Calculated properties

| Compound | Symmetry | experiment | Theory | Average volume per atom [A^3/atom] |
|---|---|---|---|---|
| TiGeSi₂N₄O₂ | #1 | - | GGA-PBE | 13.8 |
| La₂NiPd₃Zn₃Ge₃ | #156 | - | GGA-PBE | 18.7 |
| NaAgLi₂S₂ | #115 | - | PBE+D3 | 18.1 |
| rhombohedral Sb2Te3 | R-3m | volume = 31.97 Å³/atom (302 K, diffraction) | PET-OMat-S+D3(BJ) (machine-learned potential) | 31.9 |